Simulation summary

[r²SCAN+rVV10] CdHgSTe [Pmm2], under biaxial strain of +1.6% in the (001) plane: cell volume per atom = 30 Å³/atom
[DFT (LDA)] Mg₂Y [I4/mmm]: cell volume per atom = 24 Å³/atom [experiment: Mg2Y (P63/mmc): volume 25.47 Å³/atom (diffraction)]
[SevenNet-0 (machine-learned potential)] Ca₄Ga₂Al [R3̄m]: cell volume per atom = 29 Å³/atom
[MACE-MPA-0 (machine-learned potential)] TaSi4C5 [P3m1]: cell volume per atom = 11 Å³/atom
[r²SCAN+D4] Sr₂Ag₂PAs [P6̄m2]: cell volume per atom = 24 Å³/atom
[PET-OMAD-S (machine-learned potential)] ScAl5N6 [P3m1], -1.5% biaxial strain in the (0001) plane: cell volume per atom = 11 Å³/atom
[DFT (LDA)] MgCN₂ [P6₃/mmc], under 1.5 GPa: cell volume per atom = 10 Å³/atom
[DFT-PBEsol] alpha-Ga₂O₃, under uniaxial strain of +4.5% in the [11̄00] direction: cell volume per atom = 10 Å³/atom [experiment: unstrained Ga2O3 (C2/m): volume 10.44 Å³/atom (273 K, diffraction)]
[r²SCAN+SOC] TiCuSi2 [P4/nmm]: cell volume per atom = 14 Å³/atom
[DFT-r2SCAN] Bi₂O₃ [Fdd2] (remark: doubtful: it relaxed to a cell whose proportions differ from the given one's by over 8%): cell volume per atom = 24 Å³/atom [experiment: Bi2O3 (P-421c): volume 16.91 Å³/atom (diffraction)]
[OFR2] PdIn₂ [R3̄m]: cell volume per atom = 20 Å³/atom
[PBEsol+D3(BJ)] CaCu₂GaAl [I4̄m2]: cell volume per atom = 17 Å³/atom